Calculated properties

HSE06@PBE predicts that Sn2MgSr2BaO8 (P-3m1, trigonal) has a calculated direct gap Eg,dir of 3.812 eV.
r²SCAN+rVV10 gives 2H-VSe2 (same cell size and shape as TaSe2) a magnetic moment of 0.33 μB per atom.
MACE-MPA-0 (machine-learned potential) predicts that NbGaPb2O6 (P4/mmm, tetragonal) has a C44 of 65.29 GPa.
EAM (force field) predicts that AlCu (P-6m2) (remark: doubtful: it relaxed to a cell whose proportions differ from the given one's by over 8%) has a mean atomic volume of 14.3 Å^3/atom. Experiment gives AlCu (C2/m) a volume of 14.03 Å³/atom (diffraction).
DFT-HSE06 gives GaAl2InO6 (R3, rhombohedral) a calculated direct gap Eg,dir of 4.560 eV.
DFT-r2SCAN gives GaPO4 (I-4, tetragonal) a volumetric mass density of 3.049 g/cm³, a mean nearest-neighbour distance of 1.580 Å, a cell length a of 4.914 Å, a c-axis length of 7.430 Å and a ⟨d⟩ from the Ga site to its 4 NNs of 1.826 Å. In experiments on GaPO4 (α-quartz homeotype, P3121), the density is 3.57 g/cm³ (single crystal, 298 K).
DFT-PBE gives PtHf3S8 (R-3m, rhombohedral) a minimum optical phonon frequency ω_min at the Γ point (imaginary modes negative) of -77.96 cm-1.
DFT-PBE predicts that ordered GeS0.5Se1.5 (C2, monoclinic) (-1.6% [001] uniaxial strain) has a cell length a of 11.15 Å, a unit-cell parameter b of 6.038 Å, a c-axis length of 5.857 Å, a volumetric mass density of 4.046 g/cm³, a mean nearest-neighbour distance of 2.330 Å and a smallest first-neighbour distance of germanium of 2.263 Å.